DFT results

We ran GFN1-xTB (tight binding) on MgTi2O4 [Fd-3m, no. 227] (+2% biaxial strain in the (110) plane) (remark: without LO-TO splitting) and found that its highest Γ-point phonon frequency is 537 1/cm.
When LiNaNb2Se6 [Pmm2, no. 25] is calculated with r²SCAN (remark: without LO-TO splitting), the highest Γ-point phonon frequency is 364 1/cm.
In experiments on unstrained SrWO4 (I41/a), the highest zone-centre phonon is 921 cm⁻¹ (room-temperature Raman scattering). When scheelite strontium tungsten oxide (+1.6% uniaxial strain along [110]) is calculated with r2SCAN+D3(BJ) (remark: without LO-TO splitting), the highest Γ-point phonon frequency is 934 1/cm.
When CsAgPo [P4/nmm, no. 129] (+3% biaxial strain in the (001) plane, other dimensions held) is calculated with HSE06 (remark: without LO-TO splitting), the highest Γ-point phonon frequency is 80 1/cm.
When TiZrGe2As2 [P4mm] is calculated with MACE-MPA-0 (machine-learned potential) (remark: without LO-TO splitting), the highest Γ-point phonon frequency is 270 1/cm.
We ran LDA on BaPtSn2 [R-3m, no. 166] (remark: without LO-TO splitting) and found that its highest Γ-point phonon frequency is 157 1/cm.
When cubic perovskite BaNbO3 is calculated with LDA (remark: without LO-TO splitting), the highest Γ-point phonon frequency is 586 1/cm.
Experiment gives GaN (F-43m) a highest zone-centre phonon of 552 cm⁻¹. We ran r²SCAN on zinc-blende GaN [F-43m] (remark: without LO-TO splitting) and found that its highest Γ-point phonon frequency is 546 1/cm.